Computed values

Ru2HfSi2 (I4/mmm)
functional: DFT-r2SCAN
ρ: 9.47 g/cm3
cohesive energy: 6.44 eV per atom
density of states at the Fermi level: 0.29 per eV per atom

CsCl-type LuPd (Pm-3m)
functional: DFT-PBEsol
ΔH_f: -0.9 eV per atom

PtPdLi2 (P-6m2), wavelength: 633, thickness: 10
functional: DFT-r2SCAN
chroma in the L*a*b* color space: 2
fraction of incident solar radiation absorbed by a flat surface: 37 %
visible light transmittance of a film 10 nm thick: 51 %
spectral width of the hyperbolic region: 1.49 eV
reflectivity difference ΔR between polarisations at λ = 633 nm: 49 points

NiRb2Cl6 (Fm-3m)
functional: r2SCAN+rVV10
ΔH_f: -1.5 eV per atom

Hg2K (P6/mmm)
functional: PET-OMAD, harmonic (on a structure that the potential relaxed and DFT didn't)
lowest zone-center optical phonon frequency (MLIP, imaginary shown as negative): 33 cm-1
ω_max(Γ) (MLIP, no LO-TO splitting): 111 cm-1
minimum phonon frequency over cell-doubling q-points with a machine-learned interatomic potential (negative values denote imaginary frequencies): -28 cm-1
most negative phonon frequency (MLIP, 0 if no imaginary modes): -28 cm-1
phonon ω_max (MLIP): 145 cm-1

Bi2Zn2LiNa (P-3m1), temperature: 300
functional: scattering in proportion to the density of states in r2SCAN with spin-orbit coupling
Seebeck coefficient α (no doping, 300 K, 1/τ ∝ DOS): 26 uV/K

AlCaLiN2 (P3m1)
functional: DFT-r2SCAN
net magnetic moment μ: 0.0 μB per atom

Zr2CN4 (P-3m1)
functional: DFT-r2SCAN
ε_∞: 6.37

CoLaC2 (Amm2)
functional: linear response in PBEsol
electron-phonon coupling constant λ: 0.25

Ta7O15 (I-4m2)
functional: r2SCAN+rVV10
ρ: 9.14 g/cm3
signed distance to the hull of all other phases (positive above): 99 meV atom⁻¹
cohesive energy: 7.50 eV per atom
density of states at the Fermi level: 0.14 per eV per atom

AlAg2BS4 (Pc)
functional: DFT-r2SCAN
net magnetic moment μ: 0.0 μB per atom

BaSiN2 (C2/c)
functional: DFT-r2SCAN
remark: without LO-TO splitting
highest phonon wavenumber at q = 0 (without LO–TO splitting): 923 cm-1

Cu2ZnSnS4 (I-4)
functional: DFT-r2SCAN
ρ: 4.60 g/cm3
signed distance to the hull of all other phases (positive above): 3 meV atom⁻¹
cohesive energy: 3.60 eV per atom
experiment: density 4.6 g/cm³ (kesterite, X-ray density from cell and atomic weights, approximate)

AgTe3 (Im-3m)
functional: DFT-r2SCAN
atomic volume: 29 Å³ per atom
experiment: AgTe3 (R3m): volume 28.44 Å³/atom (diffraction)

CaLiN (Pnma)
functional: DFT-r2SCAN
effective mass of electrons: 0.33 m₀

CaTl2O2 (R-3m)
functional: DD-r2SCANH with spin-orbit coupling
bandgap difference (lowest direct − fundamental, DD-r2SCANH): 0.00 eV